DFT results

NbN (P6$_{3}$mc) by r2SCAN (remark: doubtful: it includes the strain energy of another functional's geometry) → total energy with respect to the P63/mmc structure 165.4 meV atom⁻¹
B2 PtMn (Pm-3m), at 10 GPa by PET-OMat-S (machine-learned potential) → average volume per atom 14 Å3/atom; vs expt.: PtMn (P4/mmm) at ambient pressure: volume 14.66 Å³/atom (diffraction)
NaAl$_{2}$NbO$_{6}$ (P4mm) by SevenNet-l3i5 (machine-learned potential) → wavenumber of the lowest-lying optical phonon at the Brillouin zone centre (negative if imaginary) -92.11 cm^-1
IrNi$_{3}$Ge$_{2}$Si$_{2}$ (Pm), +4.5% biaxial strain in the (100) plane by PBEsol → maximum first-shell bond length around germanium 2.867 Å, lattice strain perpendicular to the (100) planes -3.974 %
B$_{2}$NP (P3m1), -0.5% uniaxial strain along [1-100] by PBEsol (remark: doubtful: the gap is so narrow that the bands may be crossed or inverted) → computed E$_{g}$ (direct) 0.864 eV
Ta4Nb3C7 (R3m), +2% biaxial strain in the (0001) plane, other dimensions held by PBEsol → mean nearest-neighbour (NN) spacing 2.247 Å, shortest Ta–neighbor distance in the first coordination shell 2.239 Å, maximum first-shell bond length around tantalum 2.256 Å
Mg$_{5}$ZnO$_{6}$ (Cmmm), +0.5% biaxial strain in the (001) plane by LDA → average volume per atom 9 Å3/atom
InAlO$_{3}$ (R32) by PBEsol → average volume per atom 11 Å3/atom
Ag$_{3}$Zn$_{3}$Sn$_{2}$ (Pmm2) by PBEsol → crystal density 8.609 g cm⁻³, mean nearest-neighbour (NN) spacing 2.745 Å, cell parameter a 4.362 Å, cell length b 5.666 Å, cell parameter along the c axis 5.909 Å, mean radius of the first coordination shell around the zinc site 2.868 Å
MnFe4Ni11 (Cm), +2.4% biaxial strain in the (010) plane by r2SCAN → DOS within ~0.4 eV of E$_{F}$ 0.738 states/eV per atom, spin polarization near the Fermi level -61.11 %, highest spin moment of any atom 3.534 μ_B
WMo$_{5}$N$_{6}$ (C2/m), +2% uniaxial strain along [010], other dimensions held by PBEsol → mean nearest-neighbour (NN) spacing 2.162 Å, shortest W–neighbor distance in the first coordination shell 2.156 Å, maximum first-shell bond length around tungsten 2.163 Å
CoNi$_{2}$Si$_{6}$ (I4/mmm), -0.5% biaxial strain in the (110) plane by r2SCAN → DOS within ~0.2 eV of E$_{F}$ 0.138 states/eV per atom
Tl$_{3}$SbS$_{3}$ (R3m) by rSCAN → CBM effective mass 0.41 m_e; vs expt.: electron mass 0.12 m_e (10 K, from exciton line shapes in wavelength-modulated reflection)
orthorhombic CaCl2 (Pnnm) by HSE06@PBE → computed E$_{g}$ 7.2 eV; vs expt.: band gap 10.5 eV (single crystal, XPS and quantum yield)
zinc-blende CdS (F-43m), +1% uniaxial strain along [001] by PBEsol (remark: without LO-TO splitting) → ω$_{max}$(Γ) 236 cm^-1; vs expt.: CdS (F-43m): highest zone-centre phonon 246 cm⁻¹ (film, 4.1 nm, 100 K, in situ resonant Raman)
GaTe, sheet, on the lattice of GaSe by PBE → ionization potential (IP) 4.5 eV